When TiW₃Al₂C₂ (P3m1) is calculated with DFT (PBEsol), the lattice constant a is 2.991 Å, the lattice constant c is 13.53 Å, the density is 10.74 g/cm³, the mean distance to the nearest neighbour is 2.265 Å and the shortest distance between two atoms is 2.075 Å. We ran DFT (PBEsol) on antifluorite Na₂O and found that its lattice constant a is 5.529 Å, its density is 2.435 g/cm³, its mean distance to the nearest neighbour is 2.394 Å and its mean distance from Na to its 4 nearest neighbours is 2.394 Å. In the lab, it shows a = 5.55 Å (295 K) and a density of 2.36 g/cm³. We ran DFT (r2SCAN) on As replacing Sb (site 1 of 7) in Ga₄Al₃Sb₇ (Cm) (1 in 21) and found that its lattice constant a is 18.87 Å, its lattice constant b is 4.338 Å, its lattice constant c is 10.60 Å, its mean distance from the doped site to its 4 nearest neighbours is 2.507 Å and its change in volume per atom is -1.197 %. We ran DFT (PBE) on Hf replacing W in tetragonal WSi₂ (1 in 9) and found that its lattice constant a is 3.244 Å, its lattice constant c is 7.940 Å, its mean distance from the doped site to its 10 nearest neighbours is 2.682 Å and its change in volume per atom is 1.841 %. When ordered In₀.₅Ga₀.₅As₀.₅Sb₀.₅ (R3m) is calculated with DFT (PBE), the lattice constant a is 4.380 Å, the lattice constant c is 21.45 Å, the density is 5.330 g/cm³, the mean distance to the nearest neighbour is 2.591 Å and the shortest distance between two atoms is 2.500 Å. We ran DFT (PBE) on Cd4S3Se (P-43m) and found that its lattice constant a is 5.982 Å. We ran DFT (PBEsol) on TaNbC (P3m1) and found that its lattice constant a is 3.101 Å, its lattice constant c is 4.934 Å, its density is 11.55 g/cm³, its mean distance to the nearest neighbour is 2.177 Å and its shortest distance between two atoms is 2.174 Å. When Be replacing B (site 1 of 2) in BN (P6̄m2) (1 in 18) is calculated with rev-vdW-DF2, the lattice constant a is 2.526 Å, the lattice constant c is 6.451 Å, the mean distance from the doped site to its 3 nearest neighbours is 1.546 Å and the change in volume per atom is 0.797 %. We ran DFT (LDA) on In₄Se₃ (Pnnm) and found that its lattice constant a is 12.12 Å, its lattice constant b is 14.70 Å, its lattice constant c is 4.093 Å, its density is 6.343 g/cm³, its mean distance to the nearest neighbour is 2.692 Å and its mean distance from Se to its 3 nearest neighbours is 2.711 Å. Experimentally, it has a = 15.297, b = 12.308, c = 4.081 Å (orthorhombic layered, X-ray diffraction, on the paper's own axes). We ran DFT (PBE) on Na replacing Pb (next to 3 S, 1 Se and 2 Te) in ordered PbS₀.₅Se₀.₂₅Te₀.₂₅ (P2/m) (1 in 16) and found that its lattice constant a is 7.581 Å, its lattice constant b is 4.360 Å, its lattice constant c is 7.554 Å, its mean distance from the doped site to its 6 nearest neighbours is 3.077 Å and its change in volume per atom is -1.558 %. When Y2PCl3 (P4/mmm) is calculated with DFT (PBEsol), the lattice constant a is 5.472 Å and the lattice constant c is 5.229 Å. When Lu replacing Th in ThPt₂ (Fd3̄m) (1 in 8) is calculated with DFT (r2SCAN), the lattice constant a is 7.773 Å, the mean distance from the doped site to its 16 nearest neighbours is 3.237 Å and the change in volume per atom is -1.055 %. We ran rVV10 on Ge₂SbAuTe₅ (P3m1) and found that its lattice constant a is 4.301 Å and its lattice constant c is 16.39 Å. We ran DFT (PBE) on Hg2ZnTe3 (Imm2) and found that its lattice constant a is 4.587 Å, its lattice constant b is 13.75 Å, its lattice constant c is 6.502 Å, its density is 6.878 g/cm³, its mean distance to the nearest neighbour is 2.747 Å and its mean distance from Te to its 4 nearest neighbours is 2.813 Å. When S substituting for N (next to 4 Sc and 2 Y) in YScN2 (P4/mmm) (1 in 16) is calculated with DFT (PBEsol), the lattice constant a is 3.336 Å, the lattice constant c is 4.738 Å, the mean distance from the doped site to its 6 nearest neighbours is 2.515 Å and the change in volume per atom is 2.669 %. When MnFePdNi (P4mm) is calculated with DFT (PBEsol), the lattice constant a is 2.670 Å, the lattice constant c is 7.002 Å, the density is 9.177 g/cm³, the mean distance to the nearest neighbour is 2.522 Å and the shortest distance between two atoms is 2.471 Å. When N replacing C in Mo₂GaC MAX phase (25% N) is calculated with DFT (PBEsol), the lattice constant a is 3.035 Å, the lattice constant c is 13.02 Å, the mean distance from the doped site to its 6 nearest neighbours is 2.080 Å and the change in volume per atom is -0.057 %. When a thin film exposing the (001) face of TiSi₂ (about 9 Å thick) is calculated with DFT (PBE), the lattice constant a is 4.781 Å, the lattice constant b is 4.781 Å, the mean distance to the nearest neighbour is 2.514 Å and the height between the outermost atoms is 6.446 Å. When Al replacing Zn (site 1 of 2) in Zn₂HfSnO₆ (R3) (1 in 8) is calculated with DFT (PBEsol), the lattice constant a is 5.267 Å, the lattice constant c is 14.18 Å, the mean distance from the doped site to its 3 nearest neighbours is 1.887 Å and the change in volume per atom is -0.214 %. When GeSi₂ (P3m1) is calculated with DFT (r2SCAN), the lattice constant a is 3.898 Å and the lattice constant c is 9.523 Å. We ran DFT (PBE) on In replacing Si (next to 2 Co, 2 Ni and 6 Si) in CoNi₄Si₁₀ (Immm) (5% In) and found that its lattice constant a is 3.863 Å, its lattice constant b is 5.450 Å, its lattice constant c is 19.33 Å, its mean distance from the doped site to its 10 nearest neighbours is 2.658 Å and its change in volume per atom is 2.461 %. We ran DFT (r2SCAN) on Ti replacing Ga in ordered AgIn₀.₅Ga₀.₅Te₂ (I4̄) (1 in 5) and found that its lattice constant a is 6.437 Å, its lattice constant c is 12.56 Å, its mean distance from the doped site to its 4 nearest neighbours is 2.689 Å and its change in volume per atom is 0.471 %. When Hf replacing Zr in ZrTaC₂ (R3̄m) (1 in 7) is calculated with DFT (PBE), the lattice constant a is 3.231 Å, the lattice constant c is 15.92 Å, the mean distance from the doped site to its 6 nearest neighbours is 2.318 Å and the change in volume per atom is -0.243 %. We ran DFT (PBE) on Ta replacing Ti (site 2 of 3) in ordered TiGe₀.₂₅Si₁.₇₅ (C2) (1 in 8) and found that its lattice constant a is 8.610 Å, its lattice constant b is 8.323 Å, its lattice constant c is 4.842 Å, its mean distance from the doped site to its 14 nearest neighbours is 2.869 Å and its change in volume per atom is 0.318 %.